{"formula": "γ′-Ni3Al", "case": "+1.6% biaxial strain parallel to (001)", "xc": "PBEsol+DMFT", "largest screened d-shell local moment in the paramagnetic phase [μB]": 0.166, "largest unscreened (instantaneous) d-shell local moment [μB]": 1.007, "effective mass enhancement": 1.679}
{"formula": "magnesium telluride MgTe", "sg": "Fm-3m, #225", "case": "at p = 2 GPa", "xc": "GGA-PBEsol", "volume per atom [Å³ per atom]": 24.8, "observed": "MgTe (P63mc) at ambient pressure: volume 33.00 Å³/atom (diffraction)"}